PET-OMat-S (machine-learned potential) run on GaAl2B2As5 (R3m) finished: stiffness matrix element C44 = 42.68 GPa, Poisson's ratio (Voigt–Reuss–Hill average) = 0.249, Vickers hardness H_V from an empirical formula = 7.205 GPa, speed of sound (longitudinal, polycrystalline) = 5.699 km s⁻¹, polycrystalline shear wave velocity = 3.296 km s⁻¹, θ_D from elastic constants = 403.6 K
r2SCAN meta-GGA run on copper(I) selenide (Pn-3m) finished: volume per atom = 23.1 Å³ per atom; vs measured: Cu2Se (F-43m): volume = 16.60 Å³/atom (diffraction)
HSE06 hybrid DFT run on Sr2TlInCl2Br4 (Pm) (remark: doubtful: it includes the strain energy of another functional's geometry) finished: E_mix (ref. SrInClBr2 and SrTlClBr2, both P21/m) = 0.526 meV atom⁻¹
DFT (PBEsol) run on Ba3SrGa4Si4 (barium strontium gallium silicide) (P-6m2) (remark: doubtful) finished: unit-cell parameter a = 8.404 Å, min. Ga–1NN distance = 2.416 Å, first-shell Ga bond distance (max.) = 2.438 Å
DFT (PBEsol) run on Hf2SbS (R3m) finished: θ_D from elastic constants = 294.6 K
r2SCAN meta-GGA run on CsB2NbO6 (R-3m) finished: static k value = 10.9
HSEsol run on In2GaTe2Se (P-3m1), -1.5% (11-20) biaxial strain finished: ΔE vs. the undeformed cell = 1.455 meV atom⁻¹, direction-averaged in-plane stress σ_ip (positive for tension) = -0.612 GPa
DFT (PBEsol) run on barium aluminum niobate (Fm-3m) (remark: doubtful) finished: directionally averaged hole effective mass (harmonic mean) = 1.200 m_e
DFT (PBEsol) run on AuTe2S (Cm) (remark: doubtful) finished: EPC constant λ = 0.718
DFT (PBEsol) run on Mg2NF (I41/amd), -2% (110) biaxial strain finished: wavenumber of the lowest-lying optical phonon at the Brillouin zone centre (negative if imaginary) = 115.2 1/cm, κ_l,avg (300 K) = 15.89 W m-1 K-1, lattice contribution to the thermal conductivity normal to the c axis at 300 K = 18.18 W m-1 K-1, lattice contribution to the c-axis thermal conductivity at 300 K = 11.33 W m-1 K-1, direction-averaged lattice contribution to the thermal conductivity at 300 K with every element isotopically pure = 16.23 W m-1 K-1
HSE06 hybrid DFT run on intermetallic TiNbRu (I4mm) finished: density of states within about 0.2 eV of the Fermi energy = 0.291 states/eV per atom, average v_F = 7.221 10⁵ m/s, G_VRH = 116.3 GPa, VRH-averaged elastic modulus E = 295.9 GPa, stiffness matrix element C11 = 411.7 GPa, stiffness matrix element C12 = 104.3 GPa
HSE06 hybrid DFT run on CdGaSn2 (P4/mmm) finished: calculated band gap = 0.00 eV
GFN1-xTB (tight binding) run on AlB5N6 (P3m1), +0.75% (0001) biaxial strain finished: calculated direct gap E_g,dir = 1.050 eV
r2SCAN meta-GGA run on Mg3ZnO4 (magnesium zinc oxide) (C2/m), +1.6% (010) biaxial strain finished: first-shell O bond distance (max.) = 2.164 Å, out-of-plane strain ε_⊥ for the (010) orientation = -0.766 %
r2SCAN meta-GGA run on WSi3C4 (Amm2), -3% biaxial strain in the (001) plane (remark: without LO-TO splitting) finished: maximum zone-center phonon frequency (no LO-TO splitting) = 880 1/cm
GW (G0W0@r2SCAN) run on Ba6HfO8 (barium hafnium oxide) (Fm-3m) finished: calculated band gap = 3.74 eV
HISS run on Pt2B (platinum boride) (Pnnm) finished: density of states within about 0.2 eV of the Fermi energy = 0.166 states/eV per atom
r2SCAN+D3(BJ)-ATM run on CrB-type yttrium monosilicide (Cmcm) finished: volume per atom = 21.5 Å³ per atom
AM05 run on intermetallic IrRh3 (Pmmm) finished: density of states within about 0.2 eV of the Fermi energy = 1.180 states/eV per atom, average v_F = 4.462 10⁵ m/s
r2SCAN+rVV10 run on beta-TiBr3 (P63/mcm) (remark: doubtful: the k-mesh, or the interpolation on it, may be too coarse) finished: density of states within about 0.2 eV of the Fermi energy = 0.844 states/eV per atom, spin polarisation in the vicinity of the Fermi level = 60.72 %, maximum spin magnetic moment on a single atom = 0.138 μ_B
DFT (PBEsol) run on BaSrWAlO6 (F-43m) finished: bulk modulus B_0 = 184 GPa
r2SCAN+SOC run on intermetallic NbTa2W3 (Cmm2) finished: formation energy per atom = -0.02 eV atom⁻¹
DFT (PBEsol) run on intermetallic NbCu2Al (P63/mmc) finished: volume per atom = 14.0 Å³ per atom
SCAN run on intermetallic VFe3 (Pm-3m), -0.5% uniaxial deformation along [111] (remark: doubtful) finished: volume per atom = 11.9 Å³ per atom